monoclinic Pd$_{7}$Se$_{2}$ in P2$_{1}$/c / DFT-r2SCAN / ΔE$_{f}$ -0.17 eV/atom
rhombohedral Ta$_{3}$SiO$_{6}$ in R-3m / DFT-r2SCAN / mass per unit volume 7.98 g/cm3 / ΔE vs. competing phases 115 meV atom⁻¹ / E$_{coh}$ 7.16 eV/atom
(0 1 1) monoclinic LaCuO$_{3}$ surface in P2$_{1}$/c / r2SCAN+U / surface energy σ 0.78 J m-2
PdP2 in Pa-3, temperature: 600, bands: hse06 / Boltzmann transport with scattering in proportion to the density of states (r2SCAN's bands fitted to HSE06's, with spin-orbit coupling) / thermoelectric power of the undoped compound at 600 K, with relaxation time inversely proportional to the density of states -94 uV/K
monoclinic thionyl fluoride (SOF$_{2}$) in P2$_{1}$, (1 1 1) face / r2SCAN+rVV10 / surface energy σ 0.19 J m-2
rhombohedral BaSn$_{2}$P$_{2}$ in R-3m, without spin polarization / DFT-r2SCAN / ΔE$_{f}$ -0.59 eV/atom
rhombohedral FeGaRh$_{2}$O$_{6}$ in R3 / r2SCAN+U / atomic volume 10.3 Å^3/atom
orthorhombic Ru$_{2}$Ir$_{2}$BeSi$_{2}$ in Pnma / DFT-PBEsol / net spin moment 0.00 Bohr magnetons per atom
monoclinic Zr$_{5}$AlSi$_{2}$N in C2/c / DFT-r2SCAN / modulus of rigidity 94 GPa / Young's modulus 233 GPa
Ni2(PO4)F in Cc / DFT-r2SCAN / modulus of rigidity 57 GPa / Young's modulus 150 GPa
orthorhombic dinitrogen trioxide (N$_{2}$O$_{3}$) in P2$_{1}$2$_{1}$2$_{1}$ / HSE06+D3 / atomic volume 15.1 Å^3/atom [experiment: volume 14.18 Å³/atom (diffraction)]
hexagonal rubidium magnesium hydride (RbMgH$_{3}$) in P6$_{3}$/mmc / DFT-r2SCAN / calculated bandgap energy 3.91 eV
orthorhombic CsKSb in Pnma / a fit to the RPA's screening (on r2SCAN's bands) / inverse screening length 1.06 Å⁻¹
orthorhombic Cs$_{6}$Al$_{4}$O$_{8}$(O$_{2}$) in Imm2, (1 0 0) face / DFT-r2SCAN / surface energy σ 0.14 J m-2
beta-vanadium pentoxide in P2$_{1}$/m / r2SCAN+U+rVV10 / exfoliation energy 24.4 meV/Å^2
Ge4Te3S in R3m / r2SCAN+rVV10 / ΔE$_{f}$ -0.06 eV/atom